Calculated properties

crystal, space group, case, method, result, experimental value
MoSn2S4Se2, "C2/m, no. 12", -, r2SCAN+rVV10, lattice parameter a 19.48 Å; b-axis lattice constant 3.596 Å; lattice parameter c 5.900 Å; mass per unit volume 4.980 g/cc; avg. NN distance rNN 2.536 Å; lattice parameter β (conventional cell) 90.78 degrees, -
Na3AlF6 (sodium aluminum hexafluoride), "I4/mmm, no. 139", at a pressure of 10 GPa, HSE06 hybrid DFT, lattice parameter a 5.684 Å; lattice parameter c 7.600 Å; mass per unit volume 2.840 g/cc; avg. NN distance rNN 1.867 Å; shortest Na nearest-neighbour distance 1.987 Å; longest Na–neighbour distance in the first coordination sphere 2.200 Å, "Na3AlF6 (monoclinic, P21/c) at ambient pressure: density = 2.9 g/cm³ (293 K)"
Ba4As2O, "I4mm, no. 107", -, DFT (PBEsol), lattice parameter a 5.057 Å; lattice parameter c 17.39 Å; mass per unit volume 5.341 g/cc; avg. NN distance rNN 2.849 Å, -
La2Cu3Sn6, "I4mm, no. 107", -, r2SCAN meta-GGA, lattice parameter a 4.506 Å; lattice parameter c 26.00 Å; mass per unit volume 7.429 g/cc; avg. NN distance rNN 2.778 Å, -
Y2NiAl4Ge2, "I4/mmm, no. 139", -2.4% (110) biaxial strain, r2SCAN meta-GGA, lattice parameter a 4.104 Å; lattice parameter c 18.84 Å; mass per unit volume 5.127 g/cc; avg. NN distance rNN 2.582 Å; shortest Al nearest-neighbour distance 2.416 Å; longest Al–neighbour distance in the first coordination sphere 3.035 Å, "unstrained Y2NiAl4Ge2 (I4/mmm): a = 4.137 Å (polycrystal, powder XRD)"
Ba3SrO4, "Cmmm, no. 65", -, HSE06 hybrid DFT, lattice parameter a 7.702 Å; b-axis lattice constant 10.88 Å; lattice parameter c 3.846 Å; mass per unit volume 5.807 g/cc; avg. NN distance rNN 2.693 Å, -
W2Mo3N5, P-6m2, -, r2SCAN meta-GGA, lattice parameter a 2.859 Å; lattice parameter c 14.40 Å; mass per unit volume 11.82 g/cc; avg. NN distance rNN 2.168 Å, -
La2CuO4, Cmce, -1.5% biaxial strain in the (001) plane, r2SCAN meta-GGA, lattice parameter a 5.232 Å; b-axis lattice constant 12.93 Å; lattice parameter c 5.574 Å; mass per unit volume 7.143 g/cc; avg. NN distance rNN 2.141 Å; shortest La nearest-neighbour distance 2.309 Å, "La2CuO4 (Cmce): a = 5.352, b = 13.157, c = 5.4 Å (diffraction, on the paper's own axes); unstrained La2CuO4 (Cmce): density = 7.03 g/cm³ (single crystal, annealed in N2)"
S, Cmcm, -, HSE06+D3, lattice parameter a 9.842 Å; b-axis lattice constant 5.452 Å; lattice parameter c 3.845 Å; mass per unit volume 2.064 g/cc; avg. NN distance rNN 1.861 Å; shortest S nearest-neighbour distance 1.861 Å, "S (native sulfur, orthorhombic, Fddd): density = 2.1 g/cm³ (specific gravity)"
Cu2InBSe4, "Ama2, no. 40", -, r2SCAN meta-GGA, lattice parameter a 7.807 Å; b-axis lattice constant 7.861 Å; lattice parameter c 10.78 Å; mass per unit volume 5.710 g/cc; avg. NN distance rNN 2.225 Å, -
Cd3Y4Fe2, P2/m, no spin, DFT (PBEsol), lattice parameter a 7.090 Å; b-axis lattice constant 3.770 Å; lattice parameter c 7.830 Å; mass per unit volume 6.771 g/cc; avg. NN distance rNN 2.673 Å, -
SO2 (sulfurous anhydride), "Aea2, no. 41", -, rev-vdW-DF2, lattice parameter a 5.936 Å; b-axis lattice constant 5.786 Å; lattice parameter c 6.033 Å; mass per unit volume 2.053 g/cc; avg. NN distance rNN 1.453 Å, "a = 6.07, b = 5.94, c = 6.14 Å (143 K, diffraction, on the paper's own axes); SO2 (phase not stated): density = 1.928 g/cm³ (82 K)"